crystal & space group & case & functional & remark & result & lab value \\
\hline
R8 elemental silicon & R-3 & (0001) in-plane biaxial strain of +2% & SCC-DFTB (tight binding) & without LO-TO splitting & highest-frequency Γ mode without LO–TO splitting 468 1/cm & unstrained Si (diamond cubic, Fd-3m): highest zone-centre phonon 520 cm⁻¹ (single crystal, micro-Raman) \\
trigonal Ga2AlN3 (gallium aluminum nitride) & P3m1 & (0001) in-plane biaxial strain of +3% & DFT-PBEsol & - & strain component in the direction normal to (0001) -1.199 % & - \\
CoNiO4 & - & sheet & DFT-PBEsol & - & WF 7.62 eV & - \\
tetragonal CuSn2ZnO4 (copper tin zinc oxide) & P4mm & at p = 8 GPa & r2SCAN+rVV10 & - & dilatation ΔV/V -11.21 % & - \\
Cd5S2Se2Te & R3m & - & DFT (LDA) & - & cell volume per atom 27.1 Å³ per atom & - \\
monoclinic MgCdPb2O4 (magnesium cadmium lead oxide) & Pm & - & DFT-PBE & doubtful & directional harmonic mean hole mass ⟨1/mh*⟩⁻¹ 2.781 m0 & - \\
VSnS4 (vanadium tin sulfide) & - & atomically thin sheet, biaxial strain ε∥ = +1% & DFT-r2SCAN & - & electronic density of states near the Fermi level (within about 0.2 eV) 0.335 states/eV per atom; spin polarisation of the electronic states near the Fermi level 81.08 %; maximum atom-resolved spin moment 0.995 μB & - \\
MoSSe & - & atomically thin sheet, biaxial strain ε∥ = +2% & GFN1-xTB (tight binding) & - & conduction-band effective mass 0.55 m0 & - \\
trigonal Nb6CN2 & P-31m & P-31m ordered phase, 33% dissimilar pairs & WC & doubtful: it includes the strain energy of another functional's geometry & formation energy from the elements -0.92 eV atom⁻¹ & - \\
orthorhombic RbFe2S3 (rubidium iron sulfide) & Cmcm & +1.6% uniaxial deformation along [100] & DFT-PBEsol & - & electronic density of states near the Fermi level (within about 0.4 eV) 0.653 states/eV per atom; spin polarisation of the electronic states near the Fermi level -7.39 %; maximum atom-resolved spin moment 0.334 μB & - \\
trigonal WMoSe2Te2 & P3m1 & (0001) in-plane biaxial strain of +0.75% & r2SCAN+rVV10 & - & calculated minimum vertical band gap 0.482 eV & - \\
InGaSeTe & Fmmm & - & DFT-PBE & - & formation energy from the elements -0.39 eV atom⁻¹ & - \\
monoclinic SnGe (tin germanide) & C2/m & +4.5% biaxial (010) strain at constant perpendicular cell length & DFT-PBEsol & doubtful & avg. Fermi velocity vF 8.406 10⁵ m/s & - \\
hexagonal CuBi intermetallic & P63/mmc & - & DFT-PBEsol & without LO-TO splitting & highest-frequency Γ mode without LO–TO splitting 202 1/cm & - \\
tetragonal Na2TaNbO6 (sodium tantalum niobium oxide) & P4/m & - & DFT-PBE & - & cell volume per atom 12.2 Å³ per atom & - \\
trigonal Hf2ZrC2N & P3m1 & (0001) in-plane biaxial strain of +2.4% & DFT (LDA) & - & calculated bandgap energy 0.00 eV & - \\
trigonal Al3PAs2 & P3m1 & - & DFT (LDA) & - & lowest zone-center optical phonon frequency (negative if imaginary) 47.52 1/cm & - \\
CoNi3 & I4/mmm & +3% uniaxial strain along [001], other dimensions held & DFT-PBEsol & - & average nearest-neighbor distance 2.446 angstrom; shortest Co–neighbor distance in the first coordination shell 2.446 angstrom; longest Co–X distance (X = first-shell neighbor) 2.493 angstrom & - \\
wurtzite magnesium monoxide & P63mc & - & WC & - & directional harmonic mean hole mass ⟨1/mh*⟩⁻¹ 0.978 m0 & - \\
cubic perovskite YAlO3 & Pm-3m & - & LDA (VWN) & - & directional harmonic mean hole mass ⟨1/mh*⟩⁻¹ 0.734 m0 & - \\
monoclinic HfZrTi2O8 (hafnium zirconium titanium oxide) & C2/m & +1% biaxial (100) strain at constant perpendicular cell length & LAK & - & conduction-band effective mass 1.05 m0 & - \\
trigonal GeHfCSn & P3m1 & - & PET-OMAD-S (machine-learned potential) & - & formation energy from the elements 0.40 eV atom⁻¹ & - \\
tetragonal YAlN2 (yttrium aluminum nitride) & P-4m2 & - & DFT (LDA) & - & conduction-band effective mass 0.36 m0 & - \\
rhombohedral Cu2Sc3GaO8 (copper scandium gallium oxide) & R-3m & (11-20) in-plane biaxial strain of -1.5% & DFT-PBE & - & lattice constant c 14.55 angstrom; calculated density 4.680 g/cc; average nearest-neighbor distance 2.028 angstrom; shortest Cu–neighbor distance in the first coordination shell 1.962 angstrom; longest Cu–X distance (X = first-shell neighbor) 2.055 angstrom; strain component in the direction normal to (11-20) 1.627 % & - \\
TiNi15Al4 & P4/mmm & -0.75% biaxial strain in the (110) plane & PET-OMat-S (machine-learned potential) & - & strain energy 1.450 meV per atom; mean in-plane stress (negative in compression) -2.766 GPa & - \\
CdZn4S4Te & R3m & - & DFT-PBEsol & - & cell volume per atom 22.3 Å³ per atom & - \\
trigonal GaAlSb2 (gallium aluminum antimonide) & P3m1 & - & DFT-PBEsol & - & calculated density 4.879 g/cc; average nearest-neighbor distance 2.656 angstrom; a-axis length 4.329 angstrom; lattice constant c 21.41 angstrom; Sb-site bond length averaged over the 4 nearest neighbours 2.659 angstrom & - \\
monoclinic CsLuS2O8 & C2/m & (100) in-plane biaxial strain of +1.5% & DFT-r2SCAN & - & conduction-band effective mass 0.55 m0 & - \\
cubic strontium monoxide (SrO) & Fm-3m & constrained to the BaO lattice & GW (G₀W₀@PBE) & - & calculated bandgap energy 3.65 eV & unstrained SrO (phase not stated): band gap 5.7 eV (indirect, approximate) \\
Ga2AlBAs4 & Pm & - & PBEsol0 & - & calculated bandgap energy 1.83 eV & - \\
HfSn2S4Se2 & - & atomically thin sheet, biaxial strain ε∥ = -2.4% & DFT-PBEsol & doubtful & IP 6.20 eV & - \\
orthorhombic AgNiAsO4 & Cmcm & - & PBE+U & - & cell volume per atom 12.3 Å³ per atom & - \\